First-principles data

| Formula | Symmetry | Case | Functional | Remark | Result | experiment |
|---|---|---|---|---|---|---|
| Xe | P63/mmc | - | vdW-DF3-opt2 | - | directional harmonic mean hole mass ⟨1/m<sub>h</sub>*⟩⁻¹ 1.409 mₑ; polycrystalline shear modulus in the Voigt-Reuss-Hill approximation 2.48 GPa; Young's modulus (Voigt–Reuss–Hill average) 6.22 GPa; C<sub>11</sub> 7.67 GPa; C<sub>12</sub> 3.02 GPa | - |
| CB4Cl6O | R3m | - | optB86b-vdW | - | directional harmonic mean hole mass ⟨1/m<sub>h</sub>*⟩⁻¹ 4.704 mₑ | - |
| Ti<sub>2</sub>AuAg | I4/mmm, #139 | - | SCAN+rVV10 | - | calculated band gap 0.00 eV | - |
| NpSi<sub>3</sub> | P4/mmm, #123 | - | r2SCAN | - | electronic density of states near the Fermi level (within about 0.4 eV) 0.676 states/eV per atom; largest atomic spin magnetic moment 3.043 Bohr magnetons | - |
| CsSbH | C2/m, #12 | - | TASK | doubtful | electron band mass 1.06 mₑ | - |
| In<sub>5</sub>Sn<sub>2</sub> | C2/m, #12 | ε_[100] = +1.5%, uniaxial | SG4 | - | calculated band gap 0.00 eV | - |
| Zr2Rh4NiPd | Cmmm | - | r2SCAN | - | enthalpy of formation -0.69 eV per atom | - |
| CaIn<sub>2</sub>Bi | P4/mmm, #123 | - | PBEsol | doubtful | ⟨v<sub>F</sub>⟩ 7.484 10⁵ m/s | - |
| Sc2GeO5 | C2/c | -2% uniaxial strain along [010] | rigid-ion Morse (force field) | - | E<sub>strained</sub> − E<sub>unstrained</sub> 3.036 meV per atom; axial stress under uniaxial loading (tensile positive) -3.851 GPa | - |
| NbP<sub>6</sub>O<sub>12</sub> | R-3, #148 | - | SevenNet-l3i5 (machine-learned potential) | - | enthalpy of formation -1.78 eV per atom | - |
| CaMg<sub>5</sub>ZnCu | C2/c, #15 | - | HSE06 | doubtful: it includes the strain energy of another functional's geometry | enthalpy of formation -0.07 eV per atom | - |
| CFC-13 | Cmc2<sub>1</sub>, #36 | - | DD-r2SCANH | - | calculated band gap 12.35 eV | - |
| Fe2Co7Ni3 | Cm | - | WC | - | magnetic moment 1.52 μB per atom | - |
| NpNi<sub>2</sub> | R-3m, #166 | - | SCAN+rVV10 | - | magnetic moment 0.00 μB per atom | NpNi2 (Laves phase, Fd-3m): saturation moment per atom 0.367 μB (polycrystal, 5 K, extrapolated to saturation) |
| dicesium uranyl tetrachloride | C2/m, #12 | under biaxial strain of +0.75% in the (001) plane | r2SCAN+D4 | - | lowest optical phonon frequency at Γ (imaginary shown as negative) 38.53 cm⁻¹; average ε<sub>∞</sub> 2.788; long-wavelength refractive index n<sub>∞</sub> averaged over polarisation directions 1.670 | unstrained Cs2UO2Cl4 (C2/m): refractive index 1.695 (at 589 nm, greatest principal value) |
| Hg<sub>3</sub>PdGa<sub>2</sub>Al<sub>3</sub> | P-62m, #189 | in the unit cell of Mg<sub>3</sub>PdGa<sub>2</sub>Al<sub>3</sub> | HSE06 | - | electronic density of states near the Fermi level (within about 0.2 eV) 0.315 states/eV per atom; C<sub>11</sub> 106.8 GPa; C<sub>12</sub> 110.7 GPa; C<sub>13</sub> 92.71 GPa; C<sub>33</sub> 101.2 GPa; C<sub>44</sub> -8.86 GPa | - |
| Na<sub>6</sub>AsPS<sub>8</sub> | Pm, #6 | - | HSE06 | - | calculated band gap 3.45 eV | - |
| Mg<sub>2</sub>Pb<sub>3</sub>GeSn<sub>2</sub>S<sub>8</sub> | C2/m, #12 | - | HSE06 | - | calculated band gap 0.39 eV | - |
| Sr<sub>2</sub>ZnPAs | Cmc2<sub>1</sub>, #36 | - | SevenNet-0 (machine-learned potential) | - | polycrystalline shear modulus in the Voigt-Reuss-Hill approximation 19.27 GPa; Young's modulus (Voigt–Reuss–Hill average) 50.46 GPa; VRH Poisson's ratio 0.309; longitudinal sound speed in the polycrystalline material 4.051 km/s; S-wave velocity of the polycrystalline material 2.128 km/s; Debye temperature Θ<sub>D</sub> from the average sound velocity 236.0 K | - |
| 1T-HfSe2 | P-3m1 | -1.5% uniaxial strain along [0001] | LDA | - | calculated band gap 0.00 eV | unstrained HfSe2 (P-3m1): band gap 1.13 eV |
| SiHBr<sub>3</sub> | P6<sub>3</sub>, #173 | under 4 GPa pressure | rVV10 | - | volume 23.2 Å^3/atom | - |
| Zr<sub>2</sub>IrNi<sub>3</sub>Si<sub>4</sub> | P-4m2, #115 | under biaxial strain of -0.5% in the (001) plane | HSE06 | - | electronic density of states near the Fermi level (within about 0.2 eV) 0.234 states/eV per atom | - |
| zirconium germanate | I4<sub>1</sub>/a, #88 | under biaxial strain of -0.5% in the (001) plane | PET-OMat-S (machine-learned potential) | - | volume 10.7 Å^3/atom | unstrained ZrGeO4 (I41/a): volume 10.41 Å³/atom (diffraction) |
| Pd<sub>2</sub>Au<sub>3</sub>CuIn<sub>3</sub> | P-62m, #189 | under 5 GPa pressure | r2SCAN | - | volume 16.8 Å^3/atom | - |
| Ba<sub>6</sub>SnO<sub>8</sub> | Fm-3m, #225 | - | r2SCAN | - | electron band mass 0.43 mₑ | - |
| Sc<sub>2</sub>AuTl | P4/mmm, #123 | - | r2SCAN | - | enthalpy of formation -0.62 eV per atom | - |
| IrPtNiGa | P4/nmm, #129 | - | HISS | doubtful: it relaxed to a cell whose proportions differ from the given one's by over 8% | electronic density of states near the Fermi level (within about 0.2 eV) 0.176 states/eV per atom; spin polarization near E<sub>F</sub> -0.87 %; largest atomic spin magnetic moment 1.350 Bohr magnetons | - |
| Ca<sub>2</sub>Cu<sub>2</sub>CoO<sub>2</sub>S<sub>2</sub> | I4/mmm, #139 | in the unit cell of Sr<sub>2</sub>Cu<sub>2</sub>CoO<sub>2</sub>S<sub>2</sub> | r2SCAN | doubtful: the average over energy may be far from the value at the Fermi level itself, and can even change the other way | electronic density of states near the Fermi level (within about 0.2 eV) 0.264 states/eV per atom | - |
| Mn<sub>16</sub>PbGe | C2/m, #12 | - | HSEsol | - | volume 10.8 Å^3/atom | - |
| CuAgB<sub>2</sub>Se<sub>4</sub> | I-4, #82 | under biaxial strain of +1.5% in the (001) plane | PBEsol | - | volume 17.8 Å^3/atom | - |
| NiRu<sub>4</sub> | I4/mmm, #139 | - | r2SCAN | - | volume 13.1 Å^3/atom | - |
| CoMoAs<sub>2</sub> | P6<sub>3</sub>/mmc, #194 | - | HSE06 | - | electronic density of states near the Fermi level (within about 0.2 eV) 0.362 states/eV per atom; polycrystalline shear modulus in the Voigt-Reuss-Hill approximation 107.8 GPa; Young's modulus (Voigt–Reuss–Hill average) 273.1 GPa; C<sub>11</sub> 295.6 GPa; C<sub>12</sub> 130.2 GPa; C<sub>13</sub> 144.2 GPa | - |